Calculated properties

Within r2SCAN, Li$_2$ZrBr$_6$ in P$\bar{3}$1c, no. 163 is found to have a volume of 27 Å³/atom.

NaCr$_4$VS$_8$ in Cm, no. 8 was studied in r2SCAN, where its net moment equals 0.0 μB/atom.

spinel LiCrGeO$_4$ in Imma, no. 74 was studied in r2SCAN, where its largest atomic moment equals 2.38 μB, its magnetisation equals 0.00 T and its lead of parallel spins over the best other order equals -44 meV per magnetic atom.

Ta3Co in I-42m was studied in PBE, where its energy of formation equals -0.1 eV/atom.

Within r2SCAN, Mo$_2$As$_3$ in C2/m, no. 12 is found to have a net moment of 0.0 μB/atom.

RbFeSiO$_4$ in Pna2$_1$, no. 33 was studied in r2SCAN+U, where its density equals 3.43 g/cm³.

CoNbF$_6$ in P$\bar{1}$, no. 2 was studied in r2SCAN+U, where its density equals 3.99 g/cm³ and its energy above competing phases equals 39 meV/atom.

Within r2SCAN, Sc2Co2Pb in P4/mbm (no spin) is found to have a density of 8.00 g/cm³, a cohesive energy of 4.19 eV/atom and a states at Fermi level of 0.86 per eV per atom.

Within r2SCAN+rVV10, K$_2$CaFeO$_4$ in I$\bar{4}$, no. 82 is found to have a volume of 16 Å³/atom.

Within r2SCAN+rVV10, LaCoI in P$\bar{3}$m1, no. 164 (remark: the magnetic order is undecided) is found to have a net moment of 0.4 μB/atom.

Within r2SCAN, Na$_2$Ti$_2$Sb$_2$O in I4/mmm, no. 139 is found to have a volume of 20 Å³/atom. Measurements on Na2Ti2Sb2O (I4/mmm) find a volume of 20.40 Å³/atom (diffraction).

AgBiP2S6 in P-1 was studied in r2SCAN+D4, where its volume equals 22 Å³/atom. Measurements on it find a volume of 21.67 Å³/atom (293 K, diffraction).

Within PBEsol, on the structure from r2SCAN+rVV10, Hg$_3$CrO$_6$ in P$\bar{1}$, no. 2 is found to have an electronic permittivity in PBEsol of 6.04.

TbTe in Pm-3m was studied in PBE (remark: 4f moments left out), where its net moment equals 0.2 μB/atom.

Ti$_2$B$_2$C in P6$_3$/mmc, no. 194 was studied in PBE, where its energy of formation equals -1.0 eV/atom.

Lu3YN4 in P4/mmm was studied in r2SCAN, where its shear modulus equals 146.9 GPa and its Young's modulus equals 347 GPa.